Calculated properties

We ran r²SCAN+D3(BJ) on a neutral Bi vacancy (8-fold site) in Ba4Bi2O (space group P21/m) (28-atom cell) and found that its net spin moment of the cell is 1 μB.

When a neutral La interstitial in La3Ru2Zn9 (space group C2/m) (28-atom cell) is calculated with r²SCAN+rVV10, the density of states within about 0.4 eV of the Fermi level is 0.611 states/eV per atom.

When a rhombohedral CoRh$_4$(11-20) slab (space group R-3m, #166) (6.6 Å film) is calculated with PET-OMat-S (machine-learned potential), the surface energy is 2.28 J/m².

When a lead substitutional on aluminum in monoclinic Al$_2$InScN$_4$ (space group C2/m, #12) (1 in 8) is calculated with DFT-PBEsol (remark: doubtful), the substitution energy is 6.76 eV.

We ran BLYP on aluminum substituting for zinc (next to 3 S and 1 Te) in ordered ZnS0.25Se0.25Te0.5 (space group R3m) (1 in every 16 substituted) and found that its computed widest gap near the Fermi level is 0.296 eV and its computed gap between filled and empty levels is 0.000 eV.

When an orthorhombic MoHfGe(001) slab (space group Pnma, #62) (12.4 Å film) is calculated with r²SCAN+D3(BJ), the density of states within about 0.2 eV of the Fermi level is 0.506 states/eV per atom.

We ran HSE06+D3(BJ) on a free-standing 2D crystal of rhombohedral ErHCl (space group R-3m, #166) (1 layer) and found that its density of states within about 0.2 eV of the Fermi level is 0.140 states/eV per atom, its spin polarisation near the Fermi level is 24.50 % and its largest spin moment on one atom is 2.967 μB.

We ran r²SCAN+SOC on orthorhombic AlLuSi (space group Cmcm, #63) (remark: doubtful: it includes the strain energy of another functional's geometry) and found that its formation energy is -0.64 eV per atom.

When chalcopyrite-type zinc germanium phosphide is calculated with hybrid DFT (HSE06), the volume is 20.1 Å³ per atom. Experiment gives it a volume of 20.05 Å³/atom (diffraction).

We ran LAK on a neutral molybdenum-on-zirconium antisite (site 2 of 2) in triclinic Mo$_2$TiZr$_3$N$_6$ (space group P-1, #2) (36-atom cell, from the pure elements) (remark: doubtful: it includes the strain energy of another functional's geometry) and found that its formation energy is 2.25 eV.

When a neutral silver-on-gold antisite in orthorhombic Sn$_2$InAg$_7$Au$_2$ (space group Amm2, #38) (36-atom cell) is calculated with HSEsol, the density of states within about 0.4 eV of the Fermi level is 0.273 states/eV per atom.

We ran DFT (r2SCAN) on a tin substitutional on aluminum in tetragonal Al$_2$GaInN$_4$ (space group I-42m, #121) (1 in 8) and found that its substitution energy is 4.77 eV.